crystal; symmetry; functional; calculated bandgap energy [eV]; observed
LiGeCl3; R3m; HSE06 hybrid DFT; 5.26; -
Mg3Mn5O16B4; P1, triclinic; HSE06 hybrid DFT; 2.18; -
AgCuSr4N2; Amm2, orthorhombic; r2SCAN meta-GGA; 0.00; -
Sn2CaO4; Imma, orthorhombic; GW (G₀W₀@r²SCAN); 3.00; -
Mg4CeN4; C2/m, monoclinic; HSE06 hybrid DFT; 2.25; -
CoSbS; P213, cubic; HSE06 hybrid DFT; 1.40; CoSbS (Pbca): band gap = 0.62 eV (single crystal, 10 K, absorption edge in optical conductivity)
NaCuZr2F11; P-1; HSE06 hybrid DFT; 5.08; -
pentahydroborite (CaB2O(OH)6·2H2O); -; GW (G₀W₀@r²SCAN); 9.00; -
AlIr4La2Ge3; P-4m2, tetragonal; r2SCAN meta-GGA; 0.00; -
MnTl3K4O8; C2/m, monoclinic; HSE06 hybrid DFT; 1.92; -
SbAs3; Pmm2; HSE06 hybrid DFT; 0.00; -
Sc4Se5S; C2/m, monoclinic; HSE06 hybrid DFT; 0.41; -
Hg3K5F12; P-62m, hexagonal; HSE06 hybrid DFT; 0.00; -
Mg2Si2AsP3; C2, monoclinic; GW (G₀W₀@r²SCAN); 2.28; -
RhBa2Sb; Amm2, orthorhombic; HSE06 hybrid DFT; 0.00; -
VNiK2Se4; Fddd, orthorhombic; HSE06 hybrid DFT; 1.57; -